rhombohedral Cu4Ni2Sn3Sb3 (space group R32) by DFT (r2SCAN) -> atomic volume 18 Å³ per atom
monoclinic SrSn2S3 (space group C2/m) by DFT (r2SCAN) -> atomic volume 26 Å³ per atom
orthorhombic PtSnSe (space group Pca2_1) by rev-vdW-DF2 -> atomic volume 22 Å³ per atom
rhombohedral ordered Cs0.5K0.5Br (space group R-3m), at 1 GPa by DFT (r2SCAN) -> atomic volume 40 Å³ per atom
trigonal CuO (space group P3m1) by vdW-DF-cx -> atomic volume 11 Å³ per atom [lab value: CuO (C2/c): volume 10.13 Å³/atom (diffraction)]
Cr2Pt3 (space group I4/mmm) by DFT-PBEsol -> atomic volume 14 Å³ per atom
cubic Na3Sb by DFT (r2SCAN) -> atomic volume 26 Å³ per atom [lab value: Na3Sb (P63/mmc): volume 29.48 Å³/atom (diffraction)]
monoclinic LiC2N2Br (space group C2/m) by WC -> atomic volume 16 Å³ per atom
Cs2CaCd2S4 (space group C2/m), -1.2% uniaxial strain along [100] by MACE-MPA-0 (machine-learned potential) -> atomic volume 30 Å³ per atom
HfAuGa (space group F-43m) by MACE-MPA-0 (machine-learned potential) -> atomic volume 21 Å³ per atom
trigonal Hg2Cd4SeTe5 (space group P3m1) by DFT (LDA) -> atomic volume 32 Å³ per atom
orthorhombic In2Al2NP3 (space group Amm2) by DFT-PBEsol -> atomic volume 20 Å³ per atom